Computed values

1. Ba₄LiSb₃O₁₂ (space group No. 229): HSE theoretical widest gap near the Fermi level 3.505 eV, theoretical gap between filled and empty levels 3.505 eV
2. PtNiLa₂O₆ (space group No. 12), Ga on the Ni site, 1 in 4: r2SCANh (remark: not the ground state; doubtful: the moment doesn't fit the electron count, so bands are partly filled on this k-mesh) theoretical widest gap near the Fermi level 2.186 eV, theoretical gap between filled and empty levels 0.000 eV, net spin moment of the cell 5.5 μB, largest spin moment on one atom 1.669 μB
3. Cd₄MgS₅ (space group No. 8), P on the S site (site 2 of 5), 1 in 15: LAK theoretical widest gap near the Fermi level 1.121 eV, theoretical gap between filled and empty levels 0.904 eV
4. GaIn₂BP₄ (space group No. 6): HSE theoretical widest gap near the Fermi level 0.890 eV, theoretical gap between filled and empty levels 0.890 eV
5. Al₃Ga₃P₄Sb₂ (space group No. 8), Ge on the Al site (site 1 of 3), 1 in 9: optB88-vdW theoretical widest gap near the Fermi level 0.414 eV, theoretical gap between filled and empty levels 0.000 eV
6. SnCa₂O₄ (space group No. 55), Hf on the Ca site, 1 in 8: HISS theoretical widest gap near the Fermi level 2.737 eV, theoretical gap between filled and empty levels 2.164 eV; vs experiment: undoped SnCa2O4 (Pbam): band gap = 5.05 eV
7. BaTiF5 (space group C2/c): r²SCAN theoretical widest gap near the Fermi level 4.964 eV, theoretical gap between filled and empty levels 0.911 eV
8. rock-salt GaN (space group Fm-3m), Al substituting for Ga, 12.5% Al: HISS theoretical widest gap near the Fermi level 2.877 eV, theoretical gap between filled and empty levels 2.877 eV; vs experiment: undoped GaN (2H, P63mc): band gap = 3.44 eV (direct)
9. CuF3 (space group P6322), Ag substituting for Cu, 1 in 6: HSE (remark: doubtful: the k-points may have missed a band edge, or a crossing of bands) theoretical widest gap near the Fermi level 0.689 eV
10. FeAgI₄ (space group No. 82), neutral Fe vacancy, 30-atom cell: SCAN+rVV10 (remark: not the ground state) theoretical widest gap near the Fermi level 0.354 eV, theoretical gap between filled and empty levels 0.000 eV
11. Nb₃Bi₄LiO₁₄ (space group No. 15), neutral O vacancy (site 3 of 7), 44-atom cell: HSE theoretical widest gap near the Fermi level 2.081 eV, theoretical gap between filled and empty levels 1.664 eV; vs experiment: undoped Nb3Bi4LiO14 (C2/c): band gap = 3.0 eV (UV-visible spectra)
12. triclinic CaGe₂O₅, Si on the O site (site 1 of 5), 1 in 20: vdW-DF3-opt2 theoretical widest gap near the Fermi level 1.415 eV, theoretical gap between filled and empty levels 1.415 eV
13. TlLi₂I₃ (space group No. 115), neutral I vacancy (4-fold site), 48-atom cell: r²SCAN theoretical widest gap near the Fermi level 3.214 eV
14. InCdCsP₂ (space group No. 12), S on the P site (3-fold site), 1 in 12: r²SCAN theoretical widest gap near the Fermi level 0.773 eV, theoretical gap between filled and empty levels 0.000 eV
15. Ga₄In₄As₃Sb₅ (space group No. 25): HSE theoretical widest gap near the Fermi level 0.227 eV, theoretical gap between filled and empty levels 0.227 eV
16. tiemannite (HgSe), Pb on the Hg site, 1 in 16: GGA-PBEsol theoretical widest gap near the Fermi level 0.203 eV, theoretical gap between filled and empty levels 0.203 eV; vs experiment: undoped HgSe (F-43m): band gap = 0.0 eV (zero-gap material)